compound	symmetry	system	theory	remark	result	experiment
GeO<sub>6</sub>Ti<sub>2</sub>	C2	-	MACE-MPA-0 (machine-learned potential)	without LO-TO splitting	maximum zone-center phonon frequency (no LO-TO splitting) 882 cm-1	-
CrO<sub>3</sub>	Ama2	+2% uniaxial strain along [100]	r2SCAN+D3(BJ)	-	strain energy per atom 1.596 meV atom⁻¹; σ (uniaxial, tension positive) 1.974 GPa	-
GaInN<sub>2</sub>	P3m1	-	DFT-LDA	-	calculated minimum vertical band gap 0.495 eV	In0.5Ga0.5N (alloy, wurtzite, P63mc): band gap 1.75 eV (film, 295 K, optical absorption)
Ti2YScO6	P3m1	at 4.5 GPa	GGA-PBE	-	N(E) within ~0.2 eV of E<sub>F</sub> 0.405 states/eV per atom; spin polarisation near the Fermi level 94.43 %; maximum spin magnetic moment on a single atom 0.903 Bohr magnetons	-
B<sub>2</sub>N<sub>6</sub>Sc<sub>3</sub>Y	Cm	-2% biaxial strain in the (100) plane	GGA-PBEsol	-	strain energy per atom 7.319 meV atom⁻¹; mean biaxial stress (tension positive) -4.007 GPa	-
Al<sub>2</sub>LaLuO<sub>6</sub>	I-42m	-	GGA-PBEsol	-	atomic volume 10.3 Å³/atom	-
L12 FeNi<sub>3</sub>	Pm-3m	+2% biaxial strain in the (001) plane	GGA-PBEsol	-	D<sub>calc</sub> 8.941 g/cc; average nearest-neighbor distance 2.462 Å; distance from nickel to the closest atom in its first coordination shell 2.462 Å; largest Ni–ligand distance in the first coordination shell 2.515 Å; lattice strain Δd/d<sub>0</sub> of the (001) planes -2.323 %	-
BaIn<sub>4</sub>Si<sub>3</sub>	P4/mmm	+2.4% uniaxial strain along [100], other dimensions held	GGA-PBE	-	calculated energy band gap 0.00 eV	-
Cu<sub>3</sub>Ni<sub>3</sub>Sn<sub>2</sub>	Pmm2	+1.2% biaxial strain in the (001) plane	GGA-PBE	-	N(E) within ~0.2 eV of E<sub>F</sub> 0.501 states/eV per atom	-
BiCdSbSn	R3m	+1.5% biaxial strain in the (0001) plane	PBE+SOC	-	N(E) within ~0.2 eV of E<sub>F</sub> 0.148 states/eV per atom	-
In<sub>3</sub>Lu	Pm-3m	on the lattice of LaIn3	PBE+SOC	doubtful	N(E) within ~0.2 eV of E<sub>F</sub> 0.420 states/eV per atom; Fermi-surface average of v<sub>F</sub> 7.633 10⁵ m/s	-
BaPbTi2O6	P4mm	-	r²SCAN	-	lattice parameter a 3.953 Å; D<sub>calc</sub> 7.031 g/cc; average nearest-neighbor distance 2.074 Å	-